First-principles data

With r2SCAN, we obtain for GaAs doped to 10^19 cm⁻³ with zinc, grown at 600 °C in 10^−1 bar of hydrogen with the anion chemical potential a fraction 0.5 of the way from the anion-poor to the anion-rich limit, and subsequently annealed at 450 °C a log10 hole carrier concentration (cm-3) of 19.00, an acceptor ionization energy of 0.0222 eV, a log₁₀ of the solute saturation concentration in cm⁻³ of 20.34 and a chemical potential excess over saturation of -0.533 eV.
With RPBE, we obtain for the (11-21) surface of HfOsP (P-62m) a RPBE molecular adsorption energy of N2 of -0.36 eV.
Calculations on ThOSe (P4/nmm) with DFT-HSE06 yield a computed VBM–CBM gap of 1.61 eV. In the lab, it shows a band gap of 1.65 eV (single crystal, single-crystal optical absorption).
Calculations on the Th(NH2)N (100) surface (P2_1) with r2SCAN+rVV10 yield an IP of 4.09 eV.